Simulation summary

Within DD-PBE0 on HSE06 geometries, a nearest-neighbor Cu_i–C_O pair in alpha-quartz SiO2 (P3_221, trigonal) (charge 0, spin 1/2, about C1 symmetry, nucleus: O with 2 Si at 1.61 Å, 3.36 Å from the atom with the most spin) is found to have a ¹⁷O hyperfine coupling (Axx + Ayy + Azz)/3 of -4.30 MHz, a ¹⁷O dipolar hyperfine coupling T (A∥ = a_iso + 2T) of -0.95 MHz, a CQ(¹⁷O) of -5.64 MHz and an integrated spin magnetization in the atom's Voronoi volume of 0.010 electrons.

the reaction Ru(dmpd)2* → Ru(CH3C(CH)CHC(CH2)CH3)(dmpd)* + H* on Ru(0001) precovered with 10.1 H per nm² (1.59 nm² cell, dmpd: 2,4-dimethylpentadienyl) was studied in optB88-vdW//rev-vdW-DF2 (remark: the same calculation in rev-vdW-DF2 missed its lab check on clean surfaces' barriers; the barrier may be too high, as the path starts above the reactants' lowest state; the search may have missed a lower arrangement of the layer; only an estimate, as no saddle converged), where its activation energy (Ea) relative to the adsorbed reactant state equals 0.66 eV.

B on Ga's site in ZnInGaO4 (R3m) (ordered model, charge +2, B relaxed off the site, no free-carrier scattering, 1e20 defects/cm³, averaged over directions) was studied in HSE06 (partly with r2SCAN force constants) + T-matrix and Boltzmann transport (remark: the same calculation in r2SCAN missed its lab check on dopants that give free carriers; the defect's scattering is probably a little low; the real, disordered material conducts heat much less well; probably a little high, from the phonon mesh), where its decrease in the lattice contribution to the thermal conductivity at 300 K equals 37 % and its additional thermal resistivity at 300 K equals 23 m K/kW.

Within scalar-relativistic r2SCAN, an isolated pair of neutral Cl and Re atoms (lowest electronic state found, spin-unrestricted) is found to have a 2M_S at R = 0.7 Å of 2, a 2M_S at R = 0.8 Å of 2, a 2M_S at R = 0.9 Å of 2, a 2M_S at R = 1 Å of 2, a 2M_S at R = 1.1 Å of 0.00 and a 2M_S at R = 1.2 Å of 0.00.

Within optB88-vdW//rev-vdW-DF2, the reaction Al(N(CH3)2)(CH3)2* → Al(CH3)2* + N(CH3)2* on Mo(111) (remark: the same calculation in rev-vdW-DF2 missed its lab check; only an estimate, as no saddle converged) is found to have an activation energy (Ea) relative to the adsorbed reactant state of 0.53 eV and a saddle-point energy with respect to the gaseous reactant of -2.91 eV.

Within ωB97X-D3(BJ), the transition state of the gas-phase oxidative addition Ir(acac)(CO)2 + CH3OH → IrH(CH3O)(acac)(CO)2 (singlet path; acac: acetylacetonate) is found to have a bond-breaking O···H distance of 1.37 Å, a Mayer bond order of the breaking O–H bond of 0.35, a forming Ir–O bond length of 2.10 Å, a Mayer bond order of the incipient Ir···O bond of 0.48, a forming Ir–H bond length of 1.65 Å and a Mayer bond order of the incipient Ir···H bond of 0.60.

The etch step *IrF3 + *F → IrF4(g) (the Ir is an adatom, and takes F from the terrace) on Ir(111) with 1.0 F/nm² on the terrace (A = 1.02 nm² per surface cell) was studied in r2SCAN+rVV10 (remark: not checked against measurements; a higher saddle may lie on the way; a structure isn't fully relaxed), where its forward activation energy equals 0.78 eV and its reverse reaction barrier with the products still adsorbed equals 0.25 eV.

Within r2SCAN+rVV10, the ligand transfer F* + Si(CH3)4 → CH3* + SiF(CH3)3, which hands CH3 to a top Sc atom (originally bonded to 5 F) on ScF3(100) at its fivefold site (A = 1.62 nm² per surface cell) (remark: the product has a lower form) is found to have a ΔE_ZPE for the reaction, from isolated reactants to isolated products of -0.05 eV.

A nearest-neighbor V_O–V_Hf pair in monoclinic HfO2 (P2_1/c, monoclinic) (charge -3, spin 1/2, on the O site with 3 Hf at a mean 2.08 Å, about C1 symmetry, nucleus: O with 4 Hf at 2.12 to 2.26 Å, 4.88 Å from the atom with the most spin) was studied in HSE06 (remark: the sign means little, as η is near 1), where its CQ(¹⁷O) equals -0.81 MHz and its electric field gradient asymmetry parameter equals 0.94.

Within r2SCAN+rVV10, the reaction N-SiH2(NEt2)* + NH2 → N-SiH(NEt2)* + NH3 (hydrogen abstraction by a radical; following N-H* + SiH2(NEt2)2 → N-SiH2(NEt2)* + HNEt2; the grafted Si is bonded to one NH of the surface) on β-Si3N4(0001) (NH2: 6.0/nm², NH: 6.0/nm²) (lateral cell size 1.50 nm²) (remark: not checked against measurements) is found to have a ΔE from infinitely separated reactants to infinitely separated products of -0.83 eV, a reaction energy ΔEr before product desorption, referenced to the separated reactants of -1.17 eV and a desorption energy E_des of the gaseous product of 0.33 eV.

CH3NCH2* dissociation into CH3N* and CH2* on the Ni/Si-terminated NiSi(111) surface was studied in rev-vdW-DF2, where its r(C···N) of the scissile bond in the transition structure equals 2.42 Å, its ν‡ (magnitude of the imaginary frequency, fixed slab) equals 262 cm^-1, its Q_ads^TS (Bader, net) equals -1.97 e and its change in forward activation energy on including zero-point energy equals -0.13 eV.

a lone Cu atom on free-standing trigonal-prismatic (1H) monolayer MoS2 with two O replacing the stacked S pair of one column (as-landed position, N_sheet = 81 with PBC) was studied in r2SCAN+rVV10, where its top filled electronic level, measured from the vacuum level on the side where the atom sits equals -4.47 eV and its LUMO energy referenced to vacuum at the atom-bearing face equals -4.29 eV.

Within CCSD(T)//ωB97X-D3(BJ), the gas-phase dissociative electron attachment e⁻ + GeFBr3 → GeFBr2 + Br⁻ (remark: not checked against measurements) is found to have a thermochemical threshold Eth(0 K) of -0.06 eV.

Within r2SCAN + Boltzmann transport, D022 Al3Hf(112) with a flat, clean surface (primitive surface cell) (remark: this method missed its lab check on pure metals) is found to have a non-specularity 1 − p of electron scattering (0 if specular) of 0.702, a resistivity increase due to surface scattering times film thickness, per surface, for thick films, averaged over the direction of current flow of 18.60 μΩ cm nm, a (ρ_film − ρ0)·t/2 for a thick film with two identical surfaces, j ∥ [11-1] of 19.98 μΩ cm nm, a (ρ_film − ρ0)·t/2 for a thick film with two identical surfaces, j ∥ [1-10] of 17.20 μΩ cm nm, a complement of the specularity parameter, 1 - p, before structural relaxation (0 for specular scattering) of 0.696 and a dρ/d(1/t) per surface in the thick-film limit for specularity parameter p = 0 of 26.51 μΩ cm nm.

An ordered monolayer of the alkene C20H40 (Si-H* + R-CH=CH2 → Si-CH2CH2R*, R = octadecyl) on Si(111) with a full monolayer of atomic H in atop positions (3.13 molecules per square nanometre, with 2 in the computational cell) was studied in rev-vdW-DF2 (remark: this kind of calculation missed its lab check; such tilts were far too large), where its mean tilt angle θ of the tails relative to the surface normal equals 58 °.

Pca2₁ ZrO2 with 3.12% Ca on cation sites, compensated by vacancies on 1.56% of O sites ((111) film, +1% biaxial strain, Zr31CaO63 SQS cell, homogeneous polarization switching with polar and spacer layers interchanged) was studied in HSE06 on r2SCAN+rVV10 geometries (remark: not checked against measurements), where its activation barrier for ferroelectric switching equals 35.1 meV per formula unit.

Within PBE0-D4//rev-vdW-DF2, the process 2 Be(BH4)2(cr) → Be2B4H16(g) (polymeric chains, space group I41cd, 8 formula units in the primitive cell) (remark: the same calculation in rev-vdW-DF2 missed its lab check on differences between like compounds) is found to have a static energy of sublimation ΔE_sub, phonons and molecular vibrations excluded of 101.7 kJ/mol and an enthalpy of sublimation at 298 K of 95.5 kJ/mol.

The reaction HF(g) → HF(surface, split or whole) on F-containing amorphous Al2O3 (restructured, HF uptake of 1.8 molecules nm⁻²) (A = 1.11 nm² per surface cell) was studied in r2SCAN+rVV10 (remark: not checked against measurements; a rebuilt layer, which a real surface needn't reach; one patch of a glass that a learned potential made), where its mean energy change of the reaction on going from zero to this coverage equals -1.62 eV and its avg. reaction energy, initial coverage 0.9 nm⁻², final coverage as stated equals -1.52 eV.

Within ωB97M-V//ωB97X-D3(BJ), the ionizing electron–SbO2(OH) collision in the gas phase that yields the SbO2 cation, a neutral OH fragment and 2 free electrons (remark: not checked against measurements; unsure, as CCSD(T) disagrees; a ground state's spin is unsure) is found to have a thermochemical threshold Eth(0 K) of 12.74 eV.

Within PBEsol on r2SCAN+rVV10 geometries, a freestanding (111)-oriented ZrO2 thin film 3 cation layers thick, cut from the ferroelectric orthorhombic Pca2_1 phase (c-axis polarization, per 46 Å² cell: 1 extra OH⁻ on the positive side, 1 extra H⁺ on the negative side) (remark: not checked against measurements; sensitive to the arrangement of H) is found to have a vacuum level step across the film (positive-polarization side minus negative-polarization side) of 0.33 eV.

Within unimolecular rate theory on CCSD(T)//PBE0-D3(BJ), gaseous MoO2I2 (10 Pa in a N2 background of 100 Pa) (remark: the same calculation in ωB97M-V missed its lab check on main-group rates) is found to have a log10 of an upper bound on the summed rates of all one-step unimolecular decomposition channels in s⁻¹ at 100 °C of -23.0, a log10 of an upper bound on the summed rates of all one-step unimolecular decomposition channels in s⁻¹ at 200 °C of -15.3, a log10 of an upper bound on the summed rates of all one-step unimolecular decomposition channels in s⁻¹ at 300 °C of -10.3, a log10 of an upper bound on the summed rates of all one-step unimolecular decomposition channels in s⁻¹ at 400 °C of -6.9 and a T at which k_uni,max = 0.01 s⁻¹ (upper bound, all one-step unimolecular decomposition channels) of 640 °C.

Cr_Ge in diamond-cubic Ge (Fd-3m, cubic) (most favourable atomic arrangement for each defect charge) was studied in HSE06 (remark: a doubtful electronic state; one charge would lose its carrier to a band), where its (1−/2−) thermodynamic transition level above the valence band edge equals 0.75 eV, its dε(-1/-2)/dP, referenced to the VBM equals 25 meV/GPa and its pressure dependence of the (-1/-2) level depth below EC, d(EC − ET)/dP equals 26 meV/GPa. As measured, Ge (Fd-3m) has a defect level above the valence band of 0.12 eV (for Cr, acceptor, second of two levels).

Within LAK on r2SCAN geometries, hexagonal SiC (4H, P6₃mc) with 1.3×10²¹ Al atoms/cm³ occupying 2.78% of the Si positions (neutral dopants periodically arranged on hexagonal sites (4 C neighbors, symmetry 3m), undoped lattice constants from r2SCAN, SOC omitted) (remark: not checked against measurements; another form is close in energy, and other methods may prefer it) is found to have a band velocity at EF normalised to the undoped value after correction for band folding by the dopant array of 0.91, a retained spectral weight (unfolded band, Fermi surface) of 78 %, an Al character of the band at the Fermi surface of 3.6 % and a Fermi-surface band character from the original atom on the dopant site, before substitution of 0.7 %.

a pair of neutral Ti and Re atoms in vacuum (lowest electronic state identified) was studied in scalar-relativistic r2SCAN, where its energy difference ΔE between the second-lowest and lowest electronic configurations found at a separation of 0.3 Å equals 0.78 eV, its energy difference ΔE between the second-lowest and lowest electronic configurations found at a separation of 0.35 Å equals 0.13 eV, its energy difference ΔE between the second-lowest and lowest electronic configurations found at a separation of 0.4 Å equals 0.96 eV, its energy difference ΔE between the second-lowest and lowest electronic configurations found at a separation of 0.45 Å equals 0.48 eV, its energy difference ΔE between the second-lowest and lowest electronic configurations found at a separation of 0.5 Å equals 0.03 eV and its energy difference ΔE between the second-lowest and lowest electronic configurations found at a separation of 0.6 Å equals 0.06 eV.

Within r2SCAN+rVV10//rev-vdW-DF2, Ti5Si4 (P4_12_12, tetragonal) is found to have a formation energy from the elements of -0.85 eV/atom. In experiments on it, the formation enthalpy is -683 kJ/mol, or -0.786 eV/atom (mass spectrometry).

Within PBEsol ΔSCF on r2SCAN geometries, a nearest-neighbor V_O–N_O pair in ordered Hf0.5Zr0.5O2 (Pc, monoclinic) (polar orthorhombic phase, Hf and Zr in alternate (001) planes, charge +1, on the O site with 2 Hf at 2.04 to 2.13 Å and 1 Zr at 2.17 Å and the O site with 2 Hf at 2.13 to 2.25 Å and 2 Zr at 2.13 to 2.26 Å, atom: O with 2 Hf at 2.04 to 2.15 Å and 2 Zr at 2.20 to 2.33 Å, 4.3 Å from the defect) (remark: such values missed their lab check) is found to have an O 1s BE shift referenced to the same crystallographic site in the pristine host of 0.54 eV and an O 1s core-level shift with respect to the site-averaged pristine bulk value of 0.76 eV.

Within r2SCAN on r2SCAN+rVV10 geometries, a Cl atom (bonded to Nb) of intact adsorbed NbCl5 on bare Rh(111) (coverage 1.01 per nm²) (remark: at best metastable, as a reacted form is lower) is found to have a ground-state Bader charge of Cl of -0.55 e.

Within rev-vdW-DF2, Mg in place of one Ni atom in the top plane of the Ni-terminated δ-Ni2Si(100) surface (axes b < a < c) (remark: run without spin, though it may be magnetic) is found to have a height h of Mg above the top atoms of the bare surface of 0.56 Å, an off-site displacement of Mg of 0.57 Å, a nearest-neighbor Mg–Si distance of 2.65 Å, a nearest-neighbor Mg–Ni distance of 2.73 Å, a Bader charge on Mg of 1.34 e and a maximum atomic displacement d_max in the host of 0.27 Å.